Simulation summary

crystal & symmetry & system & method & remark & result & experimental value \\
\hline
CaMgBiH & No. 129 & - & HSE06 hybrid DFT & - & a 4.429 angstrom; cell length c 8.984 angstrom; theoretical density 5.171 g/cm^3; mean nearest-neighbor separation 2.674 angstrom & - \\
ZnTeO$_4$ & No. 13 & under biaxial strain of +3.6% in the (010) plane, other dimensions fixed & r2SCAN meta-GGA & - & computed direct gap E$_g$,dir 1.336 eV & - \\
La$_3$SeS$_2$ & No. 164 & - & r2SCAN+SOC & - & formation enthalpy -2.39 eV atom⁻¹ & - \\
ordered Sc$_{0.75}$Ga$_{0.25}$N & No. 65 & - & r2SCAN meta-GGA & - & theoretical density 4.949 g/cm^3; mean nearest-neighbor separation 2.193 angstrom; a 6.217 angstrom; b-axis lattice constant 8.975 angstrom; cell length c 3.135 angstrom; average of the 6 shortest interatomic distances from the Ga site 2.203 angstrom & - \\
LaAgCuAl$_3$ & No. 187 & - & r2SCAN meta-GGA & - & formation enthalpy -0.44 eV atom⁻¹ & - \\
Au$_2$Ni$_3$Sn$_2$ & No. 166 & - & r2SCAN+rVV10 & - & computed bandgap 0.00 eV & - \\
Sb$_2$AsP$_9$ & No. 1 & - & rVV10 & - & lowest optical phonon frequency at Γ (imaginary shown as negative) 55.85 1/cm & - \\
AgCuO$_2$ & No. 12 & - & HSEsol+SOC & doubtful & computed bandgap 0.69 eV & - \\
Tl$_2$Ti$_2$O$_7$ & No. 12 & - & DFT (PBEsol) & - & ⟨ε$_∞$⟩ 5.433; direction-averaged n(0) 2.331 & - \\
LaCu2GaGe & I4mm & - & PET-OMAD-S (machine-learned potential) & - & average volume per atom 17.7 A^3/atom & - \\
HfTiC & No. 69 & - & DFT (PBEsol) & - & computed bandgap 0.00 eV & - \\
Ni$_6$Ge$_2$Si & No. 189 & - & mTASK & - & mean density of states in a window of roughly ±0.2 eV centred on E$_F$ 0.271 states/eV per atom & - \\
RuWO5 & I4mm & - & r2SCAN meta-GGA & doubtful & average volume per atom 16.9 A^3/atom & - \\
Al$_7$PAs$_5$Sb & No. 160 & - & r2SCANh+SOC & - & computed bandgap 0.96 eV & - \\
Ba$_2$CdBi$_2$ & No. 36 & - & DFT (PBEsol) & without LO-TO splitting & highest Γ-point phonon frequency 119 1/cm & - \\
NiAu4Li & P4/mmm & - & HSE06 hybrid DFT & - & mean density of states in a window of roughly ±0.2 eV centred on E$_F$ 0.308 states/eV per atom & - \\
C$_2$CuN$_2$S$_2$ & No. 14 & - & PBEsol+U+SOC & - & total magnetic moment per atom 0.14 Bohr magnetons per atom & - \\
KSnSe$_2$S & No. 2 & - & HSE06 hybrid DFT & doubtful: it relaxed to a cell whose proportions differ from the given one's by over 8% & average volume per atom 32.1 A^3/atom & - \\
Ga3P2Sb & P3m1 & - & vdW-DF & - & computed bandgap 0.00 eV & Ga3P2Sb (alloy, F-43m): band gap = 1.65 eV (film) \\
Sr4S2BrCl3 & Cm & - & r2SCAN meta-GGA & without LO-TO splitting & highest Γ-point phonon frequency 233 1/cm & - \\
TaGe$_2$ & No. 70 & - & vdW-DF2 & - & mean density of states in a window of roughly ±0.2 eV centred on E$_F$ 0.413 states/eV per atom & - \\
Ga$_3$P$_2$As & No. 156 & under biaxial strain of -2.25% in the (0001) plane, other dimensions fixed & DFT (PBEsol) & - & E$_{strained}$ − E$_{unstrained}$ 14.63 meV atom⁻¹; mean in-plane stress (negative in compression) -5.040 GPa & - \\
Nb$_2$AuC & No. 166 & - & DFT (PBEsol) & - & average volume per atom 14.7 A^3/atom & - \\
Y$_2$AlN$_3$ & No. 71 & +1.6% equibiaxial strain in (010) & HSE06 hybrid DFT & - & computed bandgap 1.59 eV & - \\